* FeGa6Ge6Tb4 (Im-3m): GGA-PBE atomic volume 19 Å^3/atom
* La3N3O4Si2 (Immm), under biaxial strain of +1.5% in the (001) plane: MACE-MPA-0 (machine-learned potential) atomic volume 12 Å^3/atom
* Cs2HfS3 (P2_1/m), -2.25% uniaxial deformation along [001]: GGA-PBEsol atomic volume 28 Å^3/atom
* AlO4Ta (P1), ordered Cm structure with 62% unlike-atom pairs: GGA-PBE atomic volume 13 Å^3/atom; vs experiment: AlO4Ta (C2/m): volume 11.73 Å³/atom (diffraction)
* CdGeO3 (R-3c), under biaxial strain of -1% in the (0001) plane: MACE-MPA-0 (machine-learned potential) atomic volume 11 Å^3/atom; vs experiment: unstrained CdGeO3 (C2/c): volume 13.41 Å³/atom (diffraction)
* C3GePb4 (P-4m2): GGA-PBEsol atomic volume 21 Å^3/atom
* hcp Ir (P6_3/mmc): MEAM (force field) atomic volume 14 Å^3/atom; vs experiment: Ir (Fm-3m): volume 14.15 Å³/atom (diffraction)
* ordered Cd0.5Zn0.5Se (P-4m2): PET-MAD-S 1.6 (machine-learned potential) atomic volume 26 Å^3/atom
* Ge2Sb2Te5 (Cm), +2.4% uniaxial deformation along [010]: SevenNet-0 (machine-learned potential) atomic volume 34 Å^3/atom
* Mo2Re2ZnAl (Cm): GGA-PBEsol atomic volume 15 Å^3/atom
* CaZrO3 (Cm): GGA-PBE atomic volume 13 Å^3/atom; vs experiment: CaZrO3 (Pm-3m): volume 12.99 Å³/atom (diffraction)
* ordered In0.5Ga0.5P0.75Sb0.25 (Cmm2): GGA-PBEsol atomic volume 25 Å^3/atom
* AsNb6P5 (Imm2), +2.4% uniaxial deformation along [010]: MACE-MPA-0 (machine-learned potential) atomic volume 16 Å^3/atom
* La2O6ScTi (P4/mmm): SevenNet-l3i5 (machine-learned potential) atomic volume 13 Å^3/atom
* CHf2Si (R-3m): PET-OMAD-S (machine-learned potential) atomic volume 15 Å^3/atom
* ordered Ga0.25Al0.75N (P-4m2), under biaxial strain of -3.6% in the (110) plane: GGA-PBEsol atomic volume 10 Å^3/atom
* 2H-MoTe2 (P63/mmc): DFT-LDA atomic volume 24 Å^3/atom; vs experiment: volume 24.96 Å³/atom (diffraction)
* Bi2CaMg2 (P-3m1), +1% uniaxial deformation along [1-100]: r²SCAN atomic volume 30 Å^3/atom; vs experiment: unstrained Bi2CaMg2 (P-3m1): volume 29.76 Å³/atom (diffraction)
* CHf3N5Nb3 (P2/m): GGA-PBE atomic volume 11 Å^3/atom
* Te2MoO9 (P-3m1): GGA-PBE atomic volume 14 Å^3/atom
* Ge3HfO8 (C2/m): CHGNet 0.3.0 (machine-learned potential) atomic volume 10 Å^3/atom
* CoCuNb (Imma), +2.4% uniaxial deformation along [001]: PET-OMat-S (machine-learned potential) atomic volume 13 Å^3/atom
* Pb4Se7Sn3 (R-3m), under biaxial strain of -1% in the (0001) plane: DFT-LDA atomic volume 27 Å^3/atom
* ordered W0.75Mo0.25O3 (P4/mmm), under biaxial strain of -1.2% in the (110) plane: r²SCAN atomic volume 14 Å^3/atom